Computed values

With BEEF-vdW, we obtain for orthorhombic Rh₅Pt (#65) a density of states within about 0.2 eV of the Fermi level of 1.605 states/eV per atom.
Calculations on orthorhombic Fe₂Pd₃ (#63) (parallel spins) with DFT (LDA) yield a volume of 13 Å³ per atom.
Calculations on monoclinic C₁₀H₄Cl₂N₄Te₄ (#14) with DFT (LDA) (remark: doubtful) yield an electron effective mass of 0.68 electron masses.
Calculations on tetragonal Ta₂CrRu (#123) with HISS yield a lowest optical phonon at the zone centre (negative if imaginary) of 105.7 cm⁻¹.
Calculations on Sn3SSe2Te3 (P3m1) with rev-vdW-DF2 yield a density of states within about 0.2 eV of the Fermi level of 0.384 states/eV per atom.
Calculations on tetragonal Sc₃Cu₄ (#139) ((001) in-plane biaxial strain of -1.6%) with DFT (PBEsol) yield a density of states within about 0.2 eV of the Fermi level of 0.746 states/eV per atom, a spin polarisation near the Fermi level of 28.73 %, a largest spin moment on one atom of 0.177 μB, an energy relative to the unstrained cell of 2.975 meV/atom and a mean in-plane stress, positive in tension of -1.960 GPa.
Calculations on Li6UO6 (R-3m) (+3% uniaxial strain along [1-100]) with DFT (r2SCAN) yield a theoretical band gap of 2.4 eV.
Calculations on Li2BaAsP (I4mm) with hybrid DFT (HSE06) (remark: doubtful: it includes the strain energy of another functional's geometry) yield a formation energy of -1.0 eV per atom.
Calculations on cubic TiP (#225) with DFT (r2SCAN) yield a density of 4.229 g/cm³, a mean distance to the nearest neighbour of 2.492 Å, a lattice constant a of 4.985 Å and a mean distance from the Ti site to its 6 nearest neighbours of 2.492 Å. In experiments on TiP (hexagonal, P63/mmc), the density is 4.08 g/cm³ (298 K).
With hybrid DFT (HSE06), we obtain for cubic Cu₃BiSe₄ (#215) (remark: doubtful: it includes the strain energy of another functional's geometry) a formation energy of -0.2 eV per atom.
Calculations on MoTi4N5 (I4/mmm) with hybrid DFT (HSE06) yield an elastic constant C33 of 651.4 GPa, an elastic constant C44 of 121.0 GPa, a Poisson's ratio (Hill average) of 0.268, a longitudinal speed of sound in a polycrystal of 9.433 km/s, a transverse speed of sound in a polycrystal of 5.310 km/s and an elastic Debye temperature of 832.7 K.
Calculations on hexagonal Ni₂Ge (#194) (+1.6% [112̄0] uniaxial strain) with rSCAN yield a density of states within about 0.2 eV of the Fermi level of 0.583 states/eV per atom.
Calculations on fcc Ar (Fm-3m) (+1.6% biaxial strain in the (111) plane, other dimensions held) with HSE06+D3 yield a theoretical smallest direct gap of 10.16 eV, an energy relative to the unstrained cell of -0.522 meV/atom and a mean in-plane stress, positive in tension of 0.074 GPa. Experimentally, unstrained Ar (Fm-3m) has a band gap of 14.15 eV.
With DFT (PBEsol), we obtain for hexagonal TaAg₅ (#189) a formation energy of 0.2 eV per atom.
Calculations on cubic MnNi₁₅ (#221) (cell parameters taken from MnFe₁₅) with vdW-DF2 yield a density of states within about 0.4 eV of the Fermi level of 2.054 states/eV per atom, a spin polarisation near the Fermi level of -43.05 % and a largest spin moment on one atom of 3.330 μB.
With DFT (PBEsol), we obtain for hexagonal HfZrAsP (#187) a formation energy of -1.3 eV per atom.
Calculations on Sr4CaZn (P4/mmm) with WC yield a density of states within about 0.2 eV of the Fermi level of 1.183 states/eV per atom.
Calculations on trigonal LaIrSbO₆ (#149) ((0001) in-plane biaxial strain of -3%) with DFT (r2SCAN) yield a strain normal to the (0001) plane of 3.913 %.
Calculations on orthorhombic Mo₃Pt₃Co₂ (#25) (strained +3% in shear between [001] and [100]) with DFT (PBEsol) yield a magnetic moment of 0.4 μB per atom.
With hybrid DFT (HSE06), we obtain for 33R-SiC (pressure: 4 GPa) a theoretical band gap of 2.9 eV. Measurements on SiC (33R, R3m) at ambient pressure find a band gap of 3.0 eV.
Calculations on AlB2-type ZrB₂ (-3% [11̄00] uniaxial strain) with hybrid DFT (HSE06) yield a theoretical band gap of 0.0 eV.
With MS2, we obtain for rhombohedral Rh₃Al₄ (#166) (remark: doubtful: it includes the strain energy of another functional's geometry) a formation energy of -0.9 eV per atom.
Calculations on HfTiNb2Si8 (P2) with rSCAN yield a density of states within about 0.4 eV of the Fermi level of 0.260 states/eV per atom.
Calculations on CuSnBiSb (Pm) with hybrid DFT (HSE06) (remark: doubtful: it includes the strain energy of another functional's geometry) yield a formation energy of 0.1 eV per atom.
Calculations on tetragonal Mn₂Ga₃ (#83) (NSP calculation) with DFT (r2SCAN) yield a theoretical band gap of 0.0 eV.
Calculations on monoclinic In₅BAs₆ (#6) ((001) in-plane biaxial strain of +2%) with TASK yield an onset of strong absorption (10 per μm) of 1.809 eV, a reflectance at 589 nm of 34.29 %, a refractive index at 589 nm of 3.659, an extinction coefficient at 589 nm of 0.753, a refractive index at 193 nm of 1.692 and an extinction coefficient at 193 nm of 2.255.
Calculations on triclinic Pb₃AsO₄F₃ (#1) with SevenNet-0 (machine-learned potential) yield a formation energy of -1.7 eV per atom.
Calculations on trigonal IrCo₂ (#164) with MACE-MPA-0 (machine-learned potential) yield a shear modulus (Hill average) of 137.0 GPa, a Young's modulus (Hill average) of 349.1 GPa, an elastic constant C11 of 492.2 GPa, an elastic constant C12 of 178.4 GPa, an elastic constant C13 of 135.6 GPa and an elastic constant C33 of 444.8 GPa.
Calculations on Al2Zr2TeSe (P4mm) with OFR2 yield a formation energy of -0.3 eV per atom.
With DFT (LDA), we obtain for cubic TiNiPtAl (#216) a density of states within about 0.2 eV of the Fermi level of 0.850 states/eV per atom and a mean Fermi velocity of 2.871 10⁵ m/s.
With PBEsol+DMFT, we obtain for orthorhombic MnFe₅Co₆ (#65) a largest lasting moment of a d shell in the paramagnet of 1.520 μB, a largest instantaneous moment of a d shell of 2.371 μB and a mass enhancement of the quasiparticles of 2.629.
Calculations on AgCo8 (I4/mmm) with DFT (r2SCAN) (remark: doubtful: it includes the strain energy of another functional's geometry) yield a formation energy of 0.1 eV per atom.